- LaNiZnAl [R3m, rhombohedral]: PET-OMat-S (machine-learned potential) average volume per atom 20.0 A^3/atom
- MgScHf [I4mm]: LDA+SOC average volume per atom 21.3 A^3/atom
- AlPS$_2$TeSe [P1, triclinic], 1/1 SL: r2SCAN meta-GGA average volume per atom 27.0 A^3/atom
- Zn$_2$GeSiSbP$_3$ [P1, triclinic]: PET-MAD-S 1.6 (machine-learned potential) average volume per atom 21.3 A^3/atom
- WRuAg$_2$ [I$\bar{4}$m2, tetragonal]: DFT (PBEsol) average volume per atom 15.2 A^3/atom
- Pt$_8$Pd$_3$Au [C2/m, monoclinic]: r2SCAN meta-GGA average volume per atom 15.3 A^3/atom
- alpha-GeTe [R3m], at 0.5 GPa: PET-MAD-S 1.6 (machine-learned potential) average volume per atom 27.4 A^3/atom; vs lab value: GeTe (Fm-3m) at ambient pressure: volume = 27.16 Å³/atom (diffraction)
- LaRh2SiAs [I4mm]: DFT (PBEsol) average volume per atom 17.5 A^3/atom
- As$_5$P$_3$ [P3m1, trigonal]: r²SCAN+D3(BJ) average volume per atom 23.3 A^3/atom
- Ca$_3$NbVO$_8$ [Cm, monoclinic]: r²SCAN0 average volume per atom 13.7 A^3/atom
- Ti$_2$Te [P6$_3$/mmc, hexagonal]: HSE06 hybrid DFT average volume per atom 19.7 A^3/atom
- BaIr$_2$BP [I4mm, tetragonal]: DFT (PBEsol) average volume per atom 18.2 A^3/atom